Within MACE-MPA-0 (machine-learned potential), MoW$_{2}$GeSi$_{5}$ (Cm) (+3% biaxial strain in the (100) plane) is found to have a volume of 14.4 Å³ per atom. ordered W$_{0.5}$Mo$_{0.5}$ (Cmmm) (-3.6% biaxial strain in the (001) plane) was studied in PBE, where its volume equals 15.4 Å³ per atom. SnSi$_{2}$Ge$_{3}$ (I-4m2) (+3% biaxial strain in the (001) plane) was studied in PET-OMat-S (machine-learned potential), where its volume equals 25.2 Å³ per atom. GaIn$_{4}$AsSb$_{4}$ (R-3m) was studied in PBEsol, where its volume equals 25.6 Å³ per atom. Within revPBE, ZrMoC2 (P4/mmm) (+2.25% uniaxial strain along [001]) is found to have a volume of 11.8 Å³ per atom. Ga$_{2}$CO (P3m1) was studied in LDA, where its volume equals 12.0 Å³ per atom. Ag (Fm-3m) was studied in SevenNet-l3i5 (machine-learned potential), where its volume equals 18.1 Å³ per atom. Measurements on Ag (Fm-3m) find a volume of 17.05 Å³/atom (293 K, diffraction). Within MACE-MPA-0 (machine-learned potential), TaGeSi (P4mm) is found to have a volume of 15.5 Å³ per atom. Within PBEsol, Al$_{2}$SnGeO$_{6}$ (R3) (+1.2% biaxial strain in the (0001) plane) is found to have a volume of 10.4 Å³ per atom. Within LDA, PbGe$_{7}$ (P3m1) is found to have a volume of 24.6 Å³ per atom. CaMg$_{2}$PBi (P3m1) (+3.6% biaxial strain in the (11-20) plane) was studied in LAK, where its volume equals 27.4 Å³ per atom. Mo$_{2}$W$_{2}$S$_{3}$Se$_{5}$ (P3m1) (-0.8% biaxial strain in the (0001) plane) was studied in GFN1-xTB (tight binding), where its volume equals 18.1 Å³ per atom.